Simulation summary

Within GFN1-xTB (tight binding), boron nitride (P-6m2) (remark: without LO-TO splitting) is found to have a highest optical phonon frequency at Γ of 1255 cm⁻¹. In experiments on BN (hexagonal, AA' stacking, P63/mmc), the highest zone-centre phonon is 1366 cm⁻¹ (Raman spectroscopy).
barium disulfide (C2/c) was studied in GGA-PBEsol, where its lattice parameter a equals 9.103 Å, its cell parameter along the b axis equals 4.697 Å, its unit-cell parameter c equals 8.965 Å, its D_calc equals 3.948 g cm⁻³, its mean nearest-neighbour (NN) spacing equals 2.445 Å and its lattice angle β of the conventional cell equals 117.9 degrees. Experiment gives it a = 9.299, b = 4.736, c = 8.993 Å (diffraction, on the paper's own axes) and a density of 3.84 g/cm³ (YbS2 type, single crystal, X-ray density, X-ray diffraction).